DFT results

- ordered Rb$_{0.75}$K$_{0.25}$H in Pm$\bar{3}$m, No. 221, oxygen substituting for hydrogen (next to 2 K and 4 Rb), 1-in-16 replacement: DFT-r2SCAN lattice constant a 5.897 Å, avg. dopant–NN distance (6 neighbors) 2.818 Å, atomic volume change ΔΩ/Ω$_0$ -1.619 %
- CsCeCdSe3 in Cmcm, Ba substituting for Cs, 1 in 6: DFT-PBEsol lattice constant a 4.374 Å, lattice parameter b 15.38 Å, c lattice constant 11.23 Å, avg. dopant–NN distance (13 neighbors) 3.852 Å, atomic volume change ΔΩ/Ω$_0$ -2.506 %
- IrBa$_4$O$_6$ in R$\bar{3}$c, No. 167: DFT-r2SCAN lattice constant a 10.25 Å, c lattice constant 12.62 Å
- BiSb$_3$Te$_6$ in P2$_1$/m, No. 11: DFT-PBEsol lattice constant a 12.57 Å, lattice parameter b 4.261 Å, c lattice constant 13.06 Å, volumetric mass density 6.699 g cm⁻³, ⟨d$_{NN}$⟩ 2.944 Å, angle β between the conventional lattice vectors a and c 108.2 °
- PtCo, (001) film, ~7 Å thick: DFT-PBEsol lattice constant a 2.673 Å, ⟨d$_{NN}$⟩ 2.518 Å, height difference Δz between the highest and lowest atoms 5.077 Å
- HfCu$_2$Se$_3$ in P$\bar{1}$, No. 2, phosphorus substituting for selenium (next to 3 Cu and 3 Hf), 1-in-12 replacement: DFT-r2SCAN lattice constant a 3.809 Å, lattice parameter b 6.810 Å, c lattice constant 9.744 Å, avg. dopant–NN distance (6 neighbors) 2.532 Å, atomic volume change ΔΩ/Ω$_0$ -1.666 %
- Ir$_5$WTi$_6$ in Cmmm, No. 65: DFT-r2SCAN lattice constant a 4.303 Å, lattice parameter b 12.92 Å, c lattice constant 6.454 Å
- YbH$_2$O$_2$Cl in P2$_1$/m, No. 11, sulfur substituting for chlorine, 1-in-4 replacement: DFT-r2SCAN lattice constant a 6.300 Å, lattice parameter b 3.573 Å, c lattice constant 6.658 Å, avg. dopant–NN distance (3 neighbors) 2.206 Å, atomic volume change ΔΩ/Ω$_0$ 4.954 %
- ordered Cs$_{1.5}$Li$_{1.5}$As in R$\bar{3}$m, No. 166: DFT-PBEsol lattice constant a 6.405 Å, c lattice constant 22.13 Å
- delafossite CuYO$_2$ in R$\bar{3}$m, No. 166, silicon substituting for oxygen, 1-in-14 replacement: DFT-HSE06 lattice constant a 3.537 Å, c lattice constant 17.55 Å, mean dopant–nearest-neighbour distance 2.061 Å, atomic volume change ΔΩ/Ω$_0$ 3.413 %
- GeSc$_2$Te$_4$ in I$\bar{4}$, No. 82: DFT-PBEsol lattice constant a 6.262 Å, c lattice constant 12.46 Å, volumetric mass density 4.574 g cm⁻³, ⟨d$_{NN}$⟩ 2.782 Å, mean nearest-neighbour (NN) distance of scandium for a coordination number of 4 2.778 Å
- open-framework Si (Si24) in Cmcm, Cl substituting for Si (site 1 of 3), 1 in 60: DFT-r2SCAN lattice constant a 3.830 Å, lattice parameter b 10.73 Å, c lattice constant 12.71 Å, avg. dopant–NN distance (4 neighbors) 2.910 Å, atomic volume change ΔΩ/Ω$_0$ 0.326 %
- BiCaS$_2$Br in C2/m, No. 12: DFT-HSE06 lattice constant a 13.49 Å, lattice parameter b 4.058 Å, c lattice constant 10.17 Å, volumetric mass density 4.689 g cm⁻³, ⟨d$_{NN}$⟩ 2.705 Å, angle β between the conventional lattice vectors a and c 90.64 °
- Cd4Se3Te in P-4m2, Cl substituting for Se (site 2 of 2), 1 in 12: DFT-r2SCAN lattice constant a 4.446 Å, c lattice constant 12.44 Å, avg. dopant–NN distance (4 neighbors) 2.822 Å, atomic volume change ΔΩ/Ω$_0$ 1.288 %
- Pt$_2$B in P6$_3$/mmc, No. 194, antimony substituting for platinum, 1-in-16 replacement: DFT-r2SCAN lattice constant a 3.018 Å, c lattice constant 10.08 Å, avg. dopant–NN distance (3 neighbors) 2.646 Å, atomic volume change ΔΩ/Ω$_0$ 3.602 %
- Ru4Rh in P-3m1, Pt substituting for Ru (site 1 of 4), 12.5% Pt: DFT-r2SCAN lattice constant a 2.709 Å, c lattice constant 21.61 Å, avg. dopant–NN distance (12 neighbors) 2.741 Å, atomic volume change ΔΩ/Ω$_0$ 1.449 %
- SiGe in R3: DFT-r2SCAN lattice constant a 6.764 Å, c lattice constant 19.38 Å
- Rb2KMnF6 in I4/m: DFT-HSE06 lattice constant a 6.145 Å, c lattice constant 9.382 Å
- Ta$_4$SrO$_{11}$ in P6$_3$22, No. 182, zirconium substituting for tantalum (site 2 of 2), 1-in-8 replacement: DFT-HSE06 lattice constant a 6.338 Å, c lattice constant 12.33 Å, avg. dopant–NN distance (6 neighbors) 2.089 Å, atomic volume change ΔΩ/Ω$_0$ 2.264 %
- In3Al2NP4 in Cm: DFT-r2SCAN lattice constant a 6.722 Å, lattice parameter b 19.57 Å, c lattice constant 3.930 Å
- InAg in P6/mmm, No. 191, lithium substituting for silver, 1-in-18 replacement: DFT-r2SCAN lattice constant a 5.750 Å, c lattice constant 4.772 Å, avg. dopant–NN distance (10 neighbors) 2.852 Å, atomic volume change ΔΩ/Ω$_0$ -0.534 %
- YPt2Ga, (10-10) film, about 11 Å thick (on the ordered crystal's own axes): DFT-PBEsol lattice constant a 4.331 Å, lattice parameter b 8.991 Å, ⟨d$_{NN}$⟩ 2.629 Å, height difference Δz between the highest and lowest atoms 9.678 Å
- AuSb in P21/m: DFT-PBEsol lattice constant a 4.235 Å, lattice parameter b 3.829 Å, c lattice constant 5.609 Å, volumetric mass density 12.11 g cm⁻³, ⟨d$_{NN}$⟩ 2.810 Å, mean nearest-neighbour (NN) distance of antimony for a coordination number of 6 2.881 Å
- NiAs-type AlAs in P63/mmc: DFT-r2SCAN lattice constant a 3.761 Å, c lattice constant 5.897 Å
- PtLa$_4$ in I4/m, No. 87, silver substituting for platinum, 1-in-5 replacement: DFT-r2SCAN lattice constant a 9.320 Å, c lattice constant 3.797 Å, avg. dopant–NN distance (8 neighbors) 3.241 Å, atomic volume change ΔΩ/Ω$_0$ -0.011 %
- NaRuF6 in C2, #5: DFT-PBEsol lattice constant a 5.222 Å, lattice parameter b 9.036 Å, c lattice constant 4.980 Å, volumetric mass density 3.364 g cm⁻³, ⟨d$_{NN}$⟩ 1.921 Å, mean nearest-neighbour (NN) distance of ruthenium for a coordination number of 6 1.863 Å
- H-type La2Si2O7 in P-1: DFT-HSE06 lattice constant a 6.824 Å, lattice parameter b 6.897 Å, c lattice constant 12.53 Å; vs observed: a = 6.811, b = 6.866, c = 12.502 Å (single crystal, single-crystal diffraction, on the paper's own axes)
- NiPt$_5$Ge$_4$ in Amm2, No. 38: DFT-r2SCAN lattice constant a 7.436 Å, lattice parameter b 3.482 Å, c lattice constant 12.12 Å
- ordered Ga$_{0.75}$Al$_{0.25}$As in P$\bar{4}$m2, No. 115, silicon substituting for gallium (site 1 of 2), 8.33% Si substitution: DFT-r2SCAN lattice constant a 4.031 Å, c lattice constant 11.24 Å, avg. dopant–NN distance (4 neighbors) 2.400 Å, atomic volume change ΔΩ/Ω$_0$ 0.243 %
- Pt$_2$GeBi in Pbcm, No. 57: DFT-r2SCAN lattice constant a 8.091 Å, lattice parameter b 7.148 Å, c lattice constant 5.525 Å, volumetric mass density 13.96 g cm⁻³, ⟨d$_{NN}$⟩ 2.616 Å, shortest interatomic distance 2.537 Å
- Ta$_3$MgB$_8$ in P6/mmm, No. 191: DFT-r2SCAN lattice constant a 3.075 Å, c lattice constant 13.54 Å
- GaOsNbMg in F$\bar{4}$3m, No. 216: DFT-r2SCAN lattice constant a 6.272 Å